Calculated properties

We ran r²SCAN+rVV10 on Bi2Ge3Te6 in R3m and found that its calculated energy gap is 0.0 eV. In experiments on Bi2Ge3Te6 (R-3m), the band gap is 0.24 eV (0 K, intrinsic conductivity against temperature).

We ran hybrid DFT (HSE06) on a substitutionally disordered alloy of Cd$_{0.743}$Mg$_{0.257}$Se in F$\bar{4}$3m and found that its calculated energy gap is 2.0 eV.